Formula & Symmetry & Case & Method & V/N [Å^3/atom] & measured \\
\hline
Sn$_5$C$_3$Ge$_2$ & #160 & - & PBEsol & 20.2 & - \\
W3ZrSi5 & Cm & - & LDA & 14.6 & - \\
ZnMgO$_2$ & #8 & -1% biaxial strain in the (010) plane & SevenNet-0 (machine-learned potential) & 12.2 & - \\
VNb & #65 & -1.2% biaxial strain in the (010) plane & MACE-MPA-0 (machine-learned potential) & 15.8 & - \\
LiCoNiF6 & P42nm & - & PBE+U & 11.0 & - \\
Cd & #139 & - & revPBE & 23.6 & Cd (P63/mmc): volume = 21.59 Å³/atom (diffraction) \\
AlGaP$_2$ & #156 & +1.5% uniaxial strain along [0001] & MACE-MPA-0 (machine-learned potential) & 21.1 & - \\
awaruite (FeNi$_3$) & - & - & CHGNet 0.3.0 (machine-learned potential) & 10.9 & volume = 11.14 Å³/atom (diffraction) \\
h-BN & #194 & at 4.5 GPa & r2SCAN+rVV10 & 8.2 & BN (P63/mmc) at ambient pressure: volume = 9.04 Å³/atom (diffraction) \\
TaSbV$_2$O$_{10}$ & #75 & -1.6% biaxial strain in the (001) plane & PBEsol & 12.3 & - \\
Ru$_2$GeSi & #4 & +1.5% uniaxial strain along [100] & MACE-MPA-0 (machine-learned potential) & 14.0 & - \\
orthorhombic MgSiO$_3$ perovskite & - & - & PBE & 8.4 & volume = 8.12 Å³/atom (diffraction) \\
ilmenite-type SnZnO$_3$ & - & - & PET-MAD-S 1.6 (machine-learned potential) & 11.4 & - \\
GaAl$_5$N$_6$ & #157 & -3% uniaxial strain along [0001] & PBEsol & 10.4 & - \\
Pd & R-3m & - & PBEsol & 14.6 & Pd (Fm-3m): volume = 14.75 Å³/atom (diffraction) \\
BiSn & #119 & - & PBE & 31.6 & - \\
Mg$_2$Sr & #63 & - & PET-OMAD-S (machine-learned potential) & 30.8 & Mg2Sr (P63/mmc): volume = 31.40 Å³/atom (diffraction) \\
Si$_6$GeC$_5$ & #157 & -1.5% uniaxial strain along [11-20] & r²SCAN & 11.6 & - \\
AlGa$_2$In$_2$P$_5$ & #8 & - & GFN1-xTB (tight binding) & 23.4 & - \\
PtIrSi$_4$ & #166 & at 2 GPa & PBEsol & 15.4 & - \\
CdZn$_3$S$_2$SeTe & #8 & +0.5% biaxial strain in the (001) plane & Stillinger-Weber (force field) & 24.1 & - \\
GeSi$_3$O$_8$ & #5 & +0.5% biaxial strain in the (001) plane & rigid-ion Morse (force field) & 14.7 & - \\
GeBiSbSe4 & I-4m2 & - & PW91 & 28.6 & - \\
GaInSb$_2$ & #46 & - & PBEsol & 31.6 & - \\